tetragonal Ti2NiB2 (P4/mbm, No. 127), Mn_Ni, site fraction 1/8
functional: r2SCAN meta-GGA
cell parameter a: 5.568 Å
unit cell dimension c: 3.341 Å
mean distance between the dopant and its 4 nearest neighbours: 2.278 Å
atomic volume change ΔΩ/Ω_0: 0.137 %

wolframite-type NiMoO4 (P2/c), Sb substituting for Mo, 1 in 4
functional: r2SCAN meta-GGA
remark: not the ground state
cell parameter a: 4.547 Å
unit-cell edge length b: 5.628 Å
unit cell dimension c: 4.901 Å
mean distance between the dopant and its 6 nearest neighbours: 1.998 Å
atomic volume change ΔΩ/Ω_0: -0.342 %

cubic La3AlO (Pm-3m, No. 221)
functional: r2SCAN meta-GGA
cell parameter a: 5.036 Å
observed: a = 5.032 Å (X-ray powder diffraction)

SrIn6Ga2 (P4/mmm)
functional: r2SCAN meta-GGA
cell parameter a: 4.556 Å
unit cell dimension c: 11.08 Å

cubic LaCu7O12 (Im-3, No. 204)
functional: r2SCAN meta-GGA
cell parameter a: 7.289 Å

Mg3Al2Si3O12 (Ia-3d)
functional: r2SCAN meta-GGA
cell parameter a: 11.45 Å
observed: a = 11.459 Å (298 K, X-ray powder diffraction at 25 °C)

monoclinic Cd3Zn3S2Se4 (Cm, No. 8), Br_S (site 2 of 2), site fraction 1/6
functional: r2SCAN meta-GGA
cell parameter a: 15.38 Å
unit-cell edge length b: 4.125 Å
unit cell dimension c: 9.897 Å
mean distance between the dopant and its 4 nearest neighbours: 2.813 Å
atomic volume change ΔΩ/Ω_0: 2.635 %

monoclinic Sc5ZrRu6 (C2/m, No. 12)
functional: r2SCAN meta-GGA
cell parameter a: 7.844 Å
unit-cell edge length b: 13.58 Å
unit cell dimension c: 4.534 Å

Zr3S2Se4 (R3)
functional: r²SCAN+D3(BJ)
cell parameter a: 6.488 Å
unit cell dimension c: 18.24 Å
crystal density: 4.897 g cm⁻³
average distance from each atom to its closest neighbor: 2.617 Å
average distance between Se and its 3 nearest neighbours: 2.691 Å

hexagonal La3NiAl5 (P-62m, No. 189), Sn_Al (6-fold site), dopant: Sn, 10%
functional: r2SCAN meta-GGA
cell parameter a: 7.282 Å
unit cell dimension c: 4.527 Å
mean distance between the dopant and its 6 nearest neighbours: 2.948 Å
atomic volume change ΔΩ/Ω_0: 1.474 %

rhombohedral trinickel carbide (R-3c, No. 167), S_C, site fraction 1/8
functional: r2SCAN meta-GGA
cell parameter a: 4.621 Å
unit cell dimension c: 12.85 Å
mean distance between the dopant and its 6 nearest neighbours: 2.063 Å
atomic volume change ΔΩ/Ω_0: 3.314 %

tetragonal SrZnAsF (P4/nmm, No. 129)
functional: HSE06 hybrid DFT
cell parameter a: 4.116 Å
unit cell dimension c: 9.176 Å
crystal density: 5.274 g cm⁻³
average distance from each atom to its closest neighbor: 2.531 Å
minimum nearest-neighbour distance: 2.491 Å

rhombohedral Ga7P6As (R3, No. 146)
functional: r2SCAN meta-GGA
cell parameter a: 10.25 Å
unit cell dimension c: 9.493 Å

SrLaCoH6 (F-43m), Fe substituting for Co, 1 in 8
functional: DFT (PBEsol)
cell parameter a: 7.270 Å
mean distance between the dopant and its 6 nearest neighbours: 1.621 Å
atomic volume change ΔΩ/Ω_0: -0.031 %

CuBiO3, thin film exposing the (100) face, ~10 Å thick, indexed on the ordered crystal's axes
functional: DFT (PBEsol)
cell parameter a: 5.290 Å
unit-cell edge length b: 7.002 Å
average distance from each atom to its closest neighbor: 1.933 Å
thickness between the outermost atoms: 8.013 Å

tetragonal IrAu2Zn5 (I4/mmm, No. 139)
functional: r2SCAN meta-GGA
cell parameter a: 4.017 Å
unit cell dimension c: 14.53 Å
crystal density: 12.94 g cm⁻³
average distance from each atom to its closest neighbor: 2.668 Å
minimum nearest-neighbour distance: 2.642 Å

tetragonal TiMnCu4In2 (P4/mmm, No. 123), Hf_Ti, site fraction 1/4
functional: DFT (PBEsol)
cell parameter a: 4.373 Å
unit cell dimension c: 6.103 Å
mean distance between the dopant and its 8 nearest neighbours: 2.711 Å
atomic volume change ΔΩ/Ω_0: 1.106 %

rhombohedral TaWS4 (R3m, No. 160), P_S (site 4 of 4), site fraction 1/16
functional: r²SCAN+D3(BJ)
cell parameter a: 3.251 Å
unit cell dimension c: 36.44 Å
mean distance between the dopant and its 3 nearest neighbours: 2.438 Å
atomic volume change ΔΩ/Ω_0: -0.053 %

CsCl-type TiRu, Cu_Ru, site fraction 1/16
functional: r2SCAN meta-GGA
cell parameter a: 3.066 Å
mean distance between the dopant and its 8 nearest neighbours: 2.655 Å
atomic volume change ΔΩ/Ω_0: -0.079 %

tetragonal FeRh4ZnPb2 (P4/mmm, No. 123)
functional: DFT (PBEsol)
cell parameter a: 4.208 Å
unit cell dimension c: 6.977 Å
crystal density: 12.73 g cm⁻³
average distance from each atom to its closest neighbor: 2.726 Å
average distance between Pb and its 12 nearest neighbours: 2.814 Å

B1 magnesium selenide, Cl_Se, site fraction 1/27
functional: r2SCAN meta-GGA
cell parameter a: 5.484 Å
mean distance between the dopant and its 6 nearest neighbours: 2.857 Å
atomic volume change ΔΩ/Ω_0: 0.589 %

monoclinic Sc3Fe7Ga2 (C2/m, No. 12)
functional: r2SCAN meta-GGA
cell parameter a: 8.728 Å
unit-cell edge length b: 5.039 Å
unit cell dimension c: 8.505 Å

trigonal Zr6RuBi2 (P31m, No. 157), Ti_Zr (13-fold site), site fraction 1/18
functional: r2SCAN meta-GGA
cell parameter a: 7.967 Å
unit cell dimension c: 3.665 Å
mean distance between the dopant and its 13 nearest neighbours: 3.262 Å
atomic volume change ΔΩ/Ω_0: -0.794 %

Sr2PdCuAs2 (P-6m2), La substituting for Sr, 1 in 8
functional: r2SCAN meta-GGA
cell parameter a: 4.281 Å
unit cell dimension c: 8.640 Å
mean distance between the dopant and its 12 nearest neighbours: 3.255 Å
atomic volume change ΔΩ/Ω_0: -1.006 %

monoclinic CuGaSn3O8 (Cm, No. 8)
functional: DFT (PBEsol)
cell parameter a: 9.505 Å
unit-cell edge length b: 6.192 Å
unit cell dimension c: 5.425 Å

trigonal PdNi3GeSi (P3m1, No. 156), Au_Pd, site fraction 1/6
functional: r2SCAN meta-GGA
cell parameter a: 3.953 Å
unit cell dimension c: 5.374 Å
mean distance between the dopant and its 14 nearest neighbours: 2.739 Å
atomic volume change ΔΩ/Ω_0: 0.927 %

monoclinic ordered Mg0.625Zn0.375O (Pm, No. 6)
functional: r2SCAN meta-GGA
cell parameter a: 5.176 Å
unit-cell edge length b: 2.991 Å
unit cell dimension c: 9.910 Å

HgGeS, thin film exposing the (11-20) face, film thickness ~9 Å
functional: DFT (PBEsol)
cell parameter a: 5.904 Å
unit-cell edge length b: 7.261 Å
average distance from each atom to its closest neighbor: 2.485 Å
thickness between the outermost atoms: 7.297 Å

tetragonal Mn2FePdNi2 (P4mm, No. 99)
functional: r2SCAN meta-GGA
cell parameter a: 2.791 Å
unit cell dimension c: 9.902 Å
crystal density: 8.387 g cm⁻³
average distance from each atom to its closest neighbor: 2.538 Å
minimum nearest-neighbour distance: 2.498 Å

tetragonal Ni2AuCu (I-4m2, No. 119)
functional: DFT (PBEsol)
cell parameter a: 3.668 Å
unit cell dimension c: 7.296 Å
crystal density: 12.79 g cm⁻³
average distance from each atom to its closest neighbor: 2.587 Å
minimum nearest-neighbour distance: 2.587 Å

tetragonal Cs2PtF4Cl2 (I4/mmm, No. 139)
functional: HSE06 hybrid DFT
cell parameter a: 7.111 Å
unit cell dimension c: 8.691 Å
crystal density: 4.592 g cm⁻³
average distance from each atom to its closest neighbor: 2.345 Å
average nearest-neighbor distance for chlorine atoms: 2.302 Å

Au4Sn (I4/m)
functional: DFT (PBEsol)
cell parameter a: 6.599 Å
unit cell dimension c: 4.154 Å
crystal density: 16.64 g cm⁻³
average distance from each atom to its closest neighbor: 2.917 Å
average distance between Au and its 12 nearest neighbours: 2.945 Å